1. ordered Sc0.5In0.5N [No. 166]: PET-OMat-S (machine-learned potential) Voigt–Reuss–Hill shear modulus 94.41 GPa, isotropic Young's modulus in the Voigt–Reuss–Hill (VRH) scheme 240.3 GPa, elastic constant C11 342.0 GPa, elastic constant C12 107.1 GPa, elastic constant C13 92.45 GPa, elastic constant C33 320.2 GPa
2. Cd2AsCl (11-20) [No. 156], 9.0 Å film: PET-MAD-S 1.6 (machine-learned potential) γ_surf 0.2 J m-2
3. CsOs2O6 [No. 141], Rb on the Cs site (Rb_Cs), 1 in 4: PBEsol (remark: doubtful: it includes the strain energy of another functional's geometry) substitution energy E_sub 0.3 eV
4. anti-CdCl2-type Cs2O [No. 166]: PBEsol+D3(BJ) (remark: doubtful: it includes the strain energy of another functional's geometry) formation energy per atom -1.2 eV per atom; vs expt.: formation enthalpy -82.1 kcal/mol (298 K)
5. rutile TiO2 [P42/mnm], (100) surface, 9.2 Å film: PBEsol γ_surf 0.8 J m-2; vs expt.: TiO2 (rutile, P42/mnm): mean surface energy 2.2 J/m² (anhydrous surface)
6. Hf2Te3S3, neutral Hf vacancy (site 1 of 2) in a sheet, 32-atom cell: WC near-Fermi-level density of states (DOS, window half-width ≈ 0.4 eV) 0.170 states/eV per atom
7. PbTi2SnO6 [P4mm], F substituting for O (1-fold site), 8.33% F: r2SCAN cell parameter a 5.511 Å, cell parameter along the c axis 4.306 Å, mean nearest-neighbor distance d_NN of the dopant site 1.991 Å, ΔV/V (per-atom volumes) -1.650 %
8. LaY3N4 [Cmmm], neutral N vacancy (next to 1 La and 5 Y), 32-atom cell: PBEsol mean outward NN displacement Δr around the defect 0.110 Å, largest atomic shift in the host crystal 0.128 Å
9. Fe6As2P [No. 174]: r2SCAN magnetization M 1.3 μB per atom
10. W2S3Te [P3m1], neutral Cu interstitial, 24-atom cell, from the pure elements: PBE+D3(BJ) E_f 2.1 eV
11. ordered FeSe0.5Te0.5 [No. 99], nanosheet, 4 layers: LDA near-Fermi-level density of states (DOS, window half-width ≈ 0.2 eV) 0.910 states/eV per atom, degree of spin polarisation around E_F -13.99 %, highest spin magnetic moment among all atomic sites 1.759 Bohr magnetons
12. Zr2CN (11-20) [No. 166], 4.9 Å film: PBE work function Φ 3.3 eV
13. WC-type NbN (11-20) [No. 187], 5.9 Å film: PET-MAD-S 1.6 (machine-learned potential) γ_surf 3.2 J m-2
14. Y3Si2I [No. 164]: PBE near-Fermi-level density of states (DOS, window half-width ≈ 0.4 eV) 0.324 states/eV per atom
15. ordered PbHf0.5Ti0.5O3 [No. 123]: PBEsol formation energy per atom -2.5 eV per atom
16. wurtzite CdTe (10-10) [No. 186], 15.7 Å film: HSE06@PBE computed E_g^dir 1.928 eV; vs expt.: CdTe (P63mc): band gap 1.47 eV (film, UV-Vis absorption)
17. MoS2, neutral S vacancy in a sheet, under +1.5% of biaxial strain in its plane, 36-atom cell: LDA vertical height h between the lowest and highest atoms 3.121 Å, mean outward NN displacement Δr around the defect -0.010 Å, largest atomic shift in the host crystal 0.068 Å
18. Mg2PCl [No. 156]: PBE formation energy per atom -1.1 eV per atom
19. ordered In0.5Ga0.5Se [No. 186], nanosheet, 3 layers: HSE06@PBE (remark: doubtful) ionization energy 6.0 eV
20. NiAs-type FeSe (11-20), 7.7 Å film: PBE average nearest-neighbor distance ⟨d_NN⟩ 2.510 Å, slab thickness d between the centres of the outermost atoms 8.465 Å, shortest nearest-neighbor distance 2.508 Å
21. delta-NbNi3 (100), 4.3 Å film: r2SCAN near-Fermi-level density of states (DOS, window half-width ≈ 0.2 eV) 0.798 states/eV per atom
22. ordered Sn0.3Ge0.4Si0.3 [No. 8]: r2SCAN cell parameter a 13.72 Å, cell parameter along the b axis 4.162 Å, cell parameter along the c axis 10.15 Å
23. Ag2Mg2CO [No. 160], under -0.8% of biaxial strain in the (0001) plane (on the ordered crystal's own axes): PBEsol cell parameter a 3.186 Å, cell parameter along the c axis 30.09 Å
24. FeB-type TiSi [Pnma], Sb substituting for Si, 1 in 16: PBE cell parameter a 6.572 Å, cell parameter along the b axis 3.686 Å, cell parameter along the c axis 5.040 Å, average bond length at the dopant site (9 nearest neighbors) 2.711 Å, ΔV/V (per-atom volumes) 2.254 %
25. Cd5HgS6 [Cm], neutral Cd vacancy (site 3 of 5), 24-atom cell, from the pure elements: LDA (remark: doubtful: it includes the strain energy of another functional's geometry) E_f 4.0 eV
26. Al6Te3SeS2, nanosheet: LAK (remark: doubtful: it includes the strain energy of another functional's geometry) formation energy per atom -0.6 eV per atom
27. ordered PbS0.4Se0.4Te0.2 (11-20) [No. 166], 6.5 Å film: PBE (remark: doubtful: it includes the strain energy of another functional's geometry) γ_surf 0.5 J m-2
28. ordered In0.5Al0.5P [No. 160]: r2SCAN cell parameter a 4.021 Å, cell parameter along the c axis 39.52 Å, volumetric mass density 3.668 g/cm³, average nearest-neighbor distance ⟨d_NN⟩ 2.427 Å, shortest nearest-neighbor distance 2.356 Å
29. chalcopyrite ZnGeAs2: SCAN (remark: doubtful: it includes the strain energy of another functional's geometry) formation energy per atom -0.2 eV per atom; vs expt.: formation enthalpy -73.2 kJ/mol, or -0.19 eV/atom
30. TiSb2 (101) [No. 140], 4.4 Å film: PBE average nearest-neighbor distance ⟨d_NN⟩ 2.788 Å, slab thickness d between the centres of the outermost atoms 3.478 Å, shortest nearest-neighbor distance 2.784 Å
31. LaMnSi2 [No. 63]: r²SCAN+rVV10 magnetization M 0.5 μB per atom; vs expt.: saturation moment per atom 0.45 μB (powder, 4.2 K, magnetisation extrapolated to infinite field)
32. ordered Ga0.4Al0.6P0.6As0.4 [No. 44], neutral Ga on the As site (Ga_As), 30-atom cell: PBE (remark: doubtful: the moment doesn't fit the electron count, so bands are partly filled on this k-mesh) total magnetic moment per cell 1.652 Bohr magnetons, highest spin magnetic moment among all atomic sites 0.268 Bohr magnetons